Computed values

Crystal	Space group	System	Method	Remark	Result	measured
geikielite (MgTiO$_3$)	-	-	revTPSS	-	incompressibility 171 GPa	bulk modulus 161 GPa (single crystal, high-pressure single-crystal X-ray diffraction)
AlB2-type TaB$_2$	#191	-	DFT-PBEsol	-	unit-cell parameter c 3.284 Å	a = 3.098, c = 3.227 Å (AlB2 type)
orthorhombic KNb$_3$O$_8$	#63	-	PBE+D3	the highest polar mode's	ν$_{TO}$(Γ) 971 cm⁻¹	-
CsSmCdSe3	Cmcm	-	optB88-vdW	-	volume per atom 32 Å^3/atom	volume 31.66 Å³/atom (153 K, diffraction)
NdTe2	P4/nmm	-	vdW-DF3-opt2	-	volume per atom 30 Å^3/atom	volume 29.30 Å³/atom (diffraction)
C15 LaRu$_2$	-	-	r2SCAN0	-	μ$_{spin}$(La) 0.30 μB; μ$_{spin}$(Ru) 1.45 μB	-
CsGdCdSe3	Cmcm	-	DFT-PBEsol	-	volume per atom 31 Å^3/atom	volume 31.48 Å³/atom (153 K, diffraction)
huntite-type GdFe$_3$(BO$_3$)$_4$	-	-	r2SCAN+D4	-	formation energy -2.4 eV/atom	-
monoclinic Tl$_2$SnS$_3$	#12	-	PBE+D3	D3 may have made this false	formation energy -0.4 eV/atom	-
AlV4S8	F-43m	on the HSE06 structure	PBEsol with ACBN0's U's	-	calculated energy gap 0.5 eV	-
tetragonal Ba$_4$Ga$_4$SnSe$_{12}$	#114	-	rev-vdW-DF2	-	a-axis length 13.728 Å; unit-cell parameter c 6.477 Å	a = 13.607, c = 6.51 Å (tetragonal)
PbFCl-type SrClF	-	-	r2SCANh	-	volume per atom 20 Å^3/atom	volume 19.74 Å³/atom (diffraction)
monoclinic KPb$_2$Cl$_5$	#14	-	RPBE	-	shear modulus (isotropic average) 4.19 GPa; E (polycrystalline average) 10.7 GPa; polycrystalline Poisson's ratio ν 0.277; c$_{11}$ 6.7 GPa; c$_{12}$ 4.5 GPa; c$_{13}$ 6.9 GPa	shear modulus 11.1 GPa (monoclinic, G55 component), Young's modulus 27 GPa (single crystal, E3, along axis 3, approximate)
Na3Li(SO4)2·6H2O	R3c	-	DFT (LDA)	-	c$_{33}$ 68.2 GPa; c$_{44}$ 16.6 GPa; c$_{66}$ 19.3 GPa	-
NaCl-type YbTe	-	-	BEEF-vdW	without LO-TO splitting	highest phonon wavenumber at q = 0 (without LO–TO splitting) 98 cm⁻¹	zone-centre TO phonon 98 cm⁻¹ (IR)
α-ThC$_2$	#15	-	DFT (LDA)	-	volume per atom 15 Å^3/atom	volume 14.69 Å³/atom (diffraction)